First-principles data

Within HSE, BaSrScAlPo5 (Pnma) is found to have a calculated band gap of 1.17 eV.
Within r²SCAN, Ca5Sb3F (P63/mcm, no. 193) is found to have an energy above competing phases of 8 meV/atom.
Within r²SCAN+rVV10, LaAu3O6 (R-3m, no. 166) is found to have a volume of 15.9 Å³ per atom.
The (110) face of Pt3In7 (Im-3m, no. 229) was studied in GGA-PBE, where its surface energy equals 0.80 J/m².
Measurements on MgCO3 (R-3c) find a formation enthalpy of -1112 kJ/mol, or -2.305 eV/atom (298.15 K, aqueous solubility measurements). magnesite (MgCO3) (R-3c) was studied in r²SCAN, where its energy of formation equals -2.21 eV per atom.
Within r²SCAN, Si: silicon with 1 B added and 3 Si removed, in charge state −1, structure 15a187 is found to have an energy from the start of -1.27 eV.
Zn ZIF with Cl at position 2 and H at 4 and 5 was studied in our DFT code (PBE-D4), where its refractive index equals 1.354, its static permittivity equals 2.08 and its density equals 1.08 g/cm³.
Mo3B2S9 (P-62m) was studied in HSE, where its calculated least direct gap equals 1.73 eV.
Within r²SCAN, NdNiBN (P4/nmm, no. 129) (remark: 4f moments left out) is found to have a net moment of 0.00 μB per atom.
Er4Cu(C2O4)2(HPO3)4(OH)·7H2O (P1, no. 1) was studied in r²SCANh, where its energy of formation equals -1.80 eV per atom.
CdBe3Se4 (I-42m) was studied in r²SCAN+rVV10, where its energy of formation equals -0.84 eV per atom.
Measurements on NaBiO3 (R-3) find a band gap of 2.53 eV. ilmenite NaBiO3 was studied in HSE, where its calculated band gap equals 2.64 eV.
Na2CaP4O12 (P4/nbm, no. 125) was studied in GGA-PBEsol, where its energy of Ce³⁺'s relaxed 5d level equals 3.79 eV.
Within HSE, K2BiF5 (Cmcm, no. 63) is found to have a calculated least direct gap of 6.45 eV.
the NV⁻ center in 3C-SiC with Sn at the cap site under (−2, −2, +2)% strain was studied in VASP (PBE, k-mesh), where its zero-phonon line equals 1.092 eV, its radiative lifetime equals 69.5 ns and its Stark dipole along z equals 0.357 D.
HfNi2Si2 (I4/mmm, no. 139) was studied in r²SCAN, where its net moment equals 0.00 μB per atom.